Calculated properties

When AlN in Fm-3m (-3% biaxial strain in the (110) plane, other dimensions held) is calculated with r²SCAN+rVV10, the calculated direct gap Eg,dir is 7.274 eV. As measured, AlN (F-43m) has a smallest direct gap of 5.93 eV (film, spectroscopic ellipsometry). We ran r²SCAN+rVV10 on Y₂S₃ in R3̄ and found that its calculated direct gap Eg,dir is 2.970 eV. When Y2S3 (monoclinic, P21/m) is measured, the band gap is 2.58 eV. We ran HSEsol on Na₂CaGeCl₆ in R3 (at 2 gigapascals) and found that its calculated direct gap Eg,dir is 4.986 eV. We ran DFT-HSE06 on arsenopyrite (FeAsS) (at 1.5 gigapascals) and found that its calculated direct gap Eg,dir is 1.649 eV. Experimentally, FeAsS (P21/c) at ambient pressure has a band gap of 0.78 eV. We ran DD-RSH-CAM on Li₇TaO₆ in R3 ((112̄0)-plane biaxial strain: -2.25%) and found that its calculated direct gap Eg,dir is 8.323 eV. We ran DFT-HSE06 on half-Heusler YNiBi in F-43m (remark: doubtful: the run may have ended in a false, metastable or unconverged electronic or spin state) and found that its calculated direct gap Eg,dir is 1.455 eV. When Au₂S in Pn3̄m (at 2 gigapascals) is calculated with DFT-HSE06, the calculated direct gap Eg,dir is 2.876 eV. When LaPtSb in F-43m is calculated with GW (G0W0@PBE), the calculated direct gap Eg,dir is 0.796 eV. When HgPb₃Se₃Te in R3m is calculated with DFT-HSE06, the calculated direct gap Eg,dir is 1.360 eV. We ran DFT-HSE06 on RaSnF₆ in R3̄ (at 3 gigapascals) and found that its calculated direct gap Eg,dir is 7.840 eV. We ran DFT-HSE06 on InGa₃N₄ in R3m and found that its calculated direct gap Eg,dir is 1.754 eV. As measured, InGa3N4 (alloy, P63mc) has a band gap of 2.55 eV (film, 105 nm, 295 K, optical transmission). We ran vdW-DF2 on CsK₂ScP₂O₈ in P3̄m1 and found that its calculated direct gap Eg,dir is 3.990 eV.